Task: estimate the M11-L result for tetragonal LaCoAl5 (space group P4/mmm, #123) (at 3 GPa).
Answer: mean density of states in a window of roughly ±0.2 eV centred on EF 0.263 states/eV per atom

Q: What does DFT (PBEsol) give for In3GaSbAs3 (space group Amm2)?
A: The V/N is 28.3 Å³ per atom.

Task: estimate the DFT (PBEsol) result for Y3SiC (space group Pm-3m).
Answer: mean density of states in a window of roughly ±0.2 eV centred on EF 0.409 states/eV per atom, G_VRH 68.56 GPa, VRH Young's modulus 164.5 GPa, C11 212.6 GPa, C12 30.77 GPa and C44 56.70 GPa

Q: What does DFT (PBEsol) give for tetragonal CsClF (space group I4/mmm, #139)?
A: The formation energy from the elements is -1.90 eV per atom.

Task: estimate the rVV10 result for monoclinic TeOBr2I2 (space group C2/m, #12).
Answer: K0 25 GPa

Q: What does BEEF-vdW give for SrO2 (space group Immm)?
A: The total-energy difference E − E_C2/c is 12.26 meV atom⁻¹.

Q: What does DFT (r2SCAN) give for orthorhombic ZnV2O6 (space group Amm2, #38) (-1% biaxial strain in the (001) plane)?
A: The V/N is 14.7 Å³ per atom.
Experimentally, unstrained ZnV2O6 (C2) has a volume of 11.07 Å³/atom (diffraction).

Q: What does WC give for orthorhombic Hf2SnVO8 (space group Cmm2, #35)?
A: The maximum local spin moment is 0.966 μ_B.